Computed values

| formula | space group | method | remark | result | observed |
|---|---|---|---|---|---|
| CsRhF4 | I4/mcm | HSE06 | - | calculated E_g^dir 2.55 eV | - |
| ScCrF5 | Pmma | r2SCAN+U+rVV10 | - | calculated E_g^dir 2.65 eV | - |
| lithium vanadium aluminum hydride (LiVAlH6) | P-31c, trigonal | r2SCAN | - | calculated E_g^dir 2.24 eV | - |
| CaPoF6 | P-1 | HSE06 | - | calculated E_g^dir 6.26 eV; density 5.21 g cm⁻³ | - |
| ordered HgI0.5Br0.5 | I4mm, tetragonal | HSE06 | - | calculated E_g^dir 3.12 eV | - |
| palladium aluminum sulfide (PdAl2S4) | P42/mnm, tetragonal | HSE06 | - | calculated E_g^dir 2.92 eV | - |
| sodium lead bismuth telluride (NaPbBiTe3) | Cm, monoclinic | HSE06 | - | calculated E_g^dir 0.81 eV | - |
| elpasolite Cs2NaBiF6 | Fm-3m | HSE06 | - | calculated E_g^dir 6.62 eV; calculated E_g^SOC 5.23 eV; density 5.13 g cm⁻³; formation energy with respect to competing phases -13 meV atom⁻¹ | - |
| SnCs2I2Cl2 | Fmm2, orthorhombic | HSE06 | - | calculated E_g^dir 2.12 eV | SnCs2I2Cl2 (I4/mmm): optical gap 2.62 eV |
| ordered Rb0.5Na0.5CuO2 | P21/m, monoclinic | HSE06 | - | calculated E_g^dir 3.12 eV | - |
| M'-type thulium tantalate | - | HSE06 | 4f levels left out | calculated E_g^dir 6.30 eV | - |
| RhAgP2Se6 | P2/c, monoclinic | r2SCAN+rVV10 | - | calculated E_g^dir 1.34 eV | - |
| MgCdTe2 | I-42d | HSE06 | - | calculated E_g^dir 2.39 eV | - |
| rubidium gold chloride (RbAuCl3) | C2/m, monoclinic | HSEsol | - | calculated E_g^dir 2.09 eV; calculated E_g^SOC 1.90 eV; density 4.35 g cm⁻³; formation energy with respect to competing phases -5 meV atom⁻¹ | - |
| Zn2Mn3O8 | R-3m | PBE | - | calculated E_g^dir 0.81 eV | - |
| CdSrSbF | P4/nmm, tetragonal | r2SCAN | - | calculated E_g^dir 1.06 eV | - |
| Rb2VO3 | Cmcm | r2SCAN+U | - | calculated E_g^dir 1.30 eV | - |
| barium scandium niobium oxide (Ba2ScNbO6) | R-3m, rhombohedral | HSE06 | - | calculated E_g^dir 3.78 eV | - |
| Fr2BeOs(CN)6 | Fm-3m | HSE06 | - | calculated E_g^dir 5.49 eV | - |
| wurtzite CdS | P63mc | HSE06 | - | calculated E_g^dir 2.23 eV | band gap 2.5 eV (298 K) |
| Ga3AsS3 | Cm, monoclinic | HSE06 | - | calculated E_g^dir 1.91 eV | - |
| barium phosphide (BaP2) | P21/c, monoclinic | HSE06 | - | calculated E_g^dir 1.12 eV | - |
| strontium mercury fluoride (SrHgF3) | P-3m1, trigonal | HSE06 | - | calculated E_g^dir 4.16 eV | - |
| sodium iron oxide (Na2Fe2O5) | P4/nmm, tetragonal | r2SCAN | - | calculated E_g^dir 0.37 eV | - |
| CaFeO5As | C2/c, monoclinic | HSE06 | - | calculated E_g^dir 3.43 eV; density 4.26 g cm⁻³ | - |
| NbSeI3 | P2/c | HSE06 | - | calculated E_g^dir 1.61 eV | - |
| titania | C2/m, monoclinic | r2SCANh | - | calculated E_g^dir 4.41 eV; density 3.45 g cm⁻³; formation energy with respect to competing phases 56 meV atom⁻¹ | TiO2 (anatase, I41/amd): smallest direct gap 3.5 eV; TiO2 (tetragonal): density 4.26 g/cm³ (colourless tetragonal form) |
| CdKGeAs2 | P-1, triclinic | HSE06 | - | calculated E_g^dir 1.44 eV | - |
| cesium tetraiodoaluminate | P21/c, monoclinic | HSEsol | - | calculated E_g^dir 4.31 eV; calculated E_g^SOC 4.14 eV; density 4.14 g cm⁻³; formation energy with respect to competing phases -95 meV atom⁻¹ | - |
| CaGaO4B | Ccc2, orthorhombic | r2SCAN | - | calculated E_g^dir 4.76 eV | - |
| Na4LiAlSe4 | I-4 | HSE06 | - | calculated E_g^dir 3.15 eV | - |
| LiC6Br | P-6m2, hexagonal | HSE06 | - | calculated E_g^dir 0.12 eV | - |